Calculations on B35 iron germanide (-3% biaxial strain in the (10-10) plane) with AM05+SOC yield a density of states within about 0.2 eV of the Fermi level of 0.905 states/eV per atom, a largest spin moment on one atom of 1.412 μB and a largest orbital moment on one atom, in size of 0.049 μB. When unstrained FeGe (hexagonal, P6/mmm) is measured, the ordered moment is 1.67 μB (for Fe, 4.2 K).

With HSE06, we obtain for tetragonal Mg4S2SeTe (space group No. 121) a volume of 26.0 Å³/atom.

Calculations on tetragonal BeCdGe2As4 (space group No. 82) (-2% uniaxial strain along [001]) with PBEsol (remark: without LO-TO splitting) yield a highest zone-center phonon frequency of 481 cm-1.

With r2SCAN, we obtain for orthorhombic GaIn3N4 (space group No. 31) a density of 6.770 g/cm³, a mean distance to the nearest neighbour of 2.027 Å, a lattice constant a of 6.905 Å, a lattice constant b of 5.981 Å, a lattice constant c of 5.586 Å and a mean distance from In to its 4 nearest neighbours of 2.162 Å.

With optB88-vdW, we obtain for 3R-tungsten disulphide (-0.8% uniaxial strain along [1-100]) (remark: without LO-TO splitting) a highest zone-center phonon frequency of 426 cm-1. As measured, WS2 (P63/mmc) has a highest zone-centre phonon of 438 cm⁻¹ (at 300 K, by infrared reflectance, on a pressed pellet).

With OFR2, we obtain for orthorhombic TaP (tantalum phosphide) (space group No. 63) a theoretical band gap of 0.00 eV. When TaP (I41md) is measured, the band gap is 0 eV (metallic, no gap).

With HSE12s, we obtain for orthorhombic SrCu2O3 (space group No. 59) a density of states within about 0.4 eV of the Fermi level of 0.239 states/eV per atom.

With revTPSS, we obtain for TiAl3-type TaPd3 a density of states within about 0.2 eV of the Fermi level of 0.351 states/eV per atom and a mean Fermi velocity of 5.377 10⁵ m/s.